Computed values

Ca4PBiBr2 (space group P2/m, No. 10) by GGA-PBEsol -> volume 29.0 Å³/atom
ordered In0.75Al0.25 (space group Cmmm, No. 65) by r²SCAN -> volume 24.0 Å³/atom
NaAgF2 (space group P2_1/m, No. 11), uniaxially strained by -1% along [100] by r2SCAN+D3(BJ) -> volume 13.0 Å³/atom
W4CuAl5 (space group P4/mmm, No. 123) by GGA-PBEsol -> volume 14.9 Å³/atom
Ba2ScO3 (space group Immm) by rev-vdW-DF2 -> volume 18.9 Å³/atom
YCoIn2 (space group Cmcm, No. 63) by SG4 -> volume 20.0 Å³/atom
NiB (space group I41/amd) by r²SCAN -> volume 7.9 Å³/atom; vs observed: NiB (Cmcm): volume 8.02 Å³/atom (diffraction)
KSrNb2O6 (space group P4/mmm) by r²SCAN -> volume 13.0 Å³/atom